Computed values

formula & symmetry & system & theory & result & experiment \\
\hline
orthorhombic Hf2Nb2N3 & Imm2, No. 44 & - & PBEsol & enthalpy of formation -1.40 eV atom⁻¹ & - \\
trigonal Zn7Rh2 & P-31m, No. 162 & - & PBEsol+DMFT & computed E_gap 0.00 eV & - \\
orthorhombic Y2RhGe & Amm2, No. 38 & at the lattice parameters of Y2AuGe & HSE06 & computed E_gap 0.00 eV & - \\
orthorhombic Cu2Si & Cmcm, No. 63 & - & HSE06 & cell volume per atom 12.3 A^3/atom & - \\
Tl2SbBi & I-42d & - & SCAN & DOS within ~0.2 eV of E_F 0.184 states/eV per atom & - \\
trigonal Ga5AlSb6 & P3m1, No. 156 & - & LDA & enthalpy of formation -0.12 eV atom⁻¹ & - \\
rhombohedral In3Te4 & R-3m, No. 166 & -0.5% (0001) biaxial strain & rVV10 & lowest optical-branch frequency at the BZ center (negative for an imaginary mode) 16.48 cm^-1 & - \\
Ta2O5 & Pmmn & +3% uniaxial strain along [010] & r2SCAN & computed minimum direct band gap 3.407 eV & unstrained Ta2O5 (Amm2): band gap = 4.0 eV (powder, diffuse reflectance) \\